Calculated properties

According to rVV10, tetragonal carbon dioxide (CO2) [P4_2/mnm] (remark: without LO-TO splitting) has a highest-frequency Γ mode without LO–TO splitting of 2274 cm⁻¹. In experiments on CO2 (alpha-CO2 (cubic), Pa-3), the highest zone-centre phonon is 2344 cm⁻¹ (film, 65 K, infrared transmission spectroscopy). According to PET-OMAD-S (machine-learned potential), tetragonal Pb2MgSSe2 [I4mm] (remark: without LO-TO splitting) has a highest-frequency Γ mode without LO–TO splitting of 262 cm⁻¹. At the PET-OMat-S (machine-learned potential) level, monoclinic HfMnAu6 [C2/m] (remark: without LO-TO splitting) shows a highest-frequency Γ mode without LO–TO splitting of 151 cm⁻¹. According to PET-MAD-S 1.6 (machine-learned potential), tetragonal Ba2MgCdAs4 [I-4m2] (remark: without LO-TO splitting) has a highest-frequency Γ mode without LO–TO splitting of 274 cm⁻¹. At the MACE-MPA-0 (machine-learned potential) level, trigonal AlPbSb [P-3m1] (remark: doubtful: it relaxed to a cell whose proportions differ from the given one's by over 8%; without LO-TO splitting) shows a highest-frequency Γ mode without LO–TO splitting of 322 cm⁻¹. According to rVV10, monoclinic C18H8N4O2 [C2/m] (2 GPa) (remark: without LO-TO splitting) has a highest-frequency Γ mode without LO–TO splitting of 3129 cm⁻¹. According to GGA-PBEsol, BaGe4O9 [P321] (remark: without LO-TO splitting) has a highest-frequency Γ mode without LO–TO splitting of 867 cm⁻¹. At the PET-OMat-S (machine-learned potential) level, orthorhombic WRuCoSi3 [Pmm2] (remark: without LO-TO splitting) shows a highest-frequency Γ mode without LO–TO splitting of 349 cm⁻¹.